Calculated properties

[G₀W₀@r2SCAN, plus r2SCAN's shift by spin-orbit coupling] matlockite-type LaOCl, on the r2SCAN structure: calculated minimum vertical gap between the valence and conduction bands = 6.44 eV
[HSE06] monoclinic Cs8I3Br4 (C2/m, no. 12): calculated minimum vertical gap between the valence and conduction bands = 0.68 eV, calculated band gap in the presence of spin-orbit coupling = 0.49 eV
[G₀W₀@r2SCAN, plus r2SCAN's shift by spin-orbit coupling] monoclinic CuNb3O8 (P2_1/c, no. 14), on the r2SCAN structure: calculated minimum vertical gap between the valence and conduction bands = 1.27 eV [experiment: smallest direct gap 1.45 eV (powder, optical absorption edge)]
[GW (G₀W₀@r2SCAN)] orthorhombic Cu2HgSiS4 (Pmn2_1, no. 31): calculated minimum vertical gap between the valence and conduction bands = 1.57 eV, calculated band gap in the presence of spin-orbit coupling = 1.57 eV, calculated lowest direct bandgap including spin-orbit interaction = 1.57 eV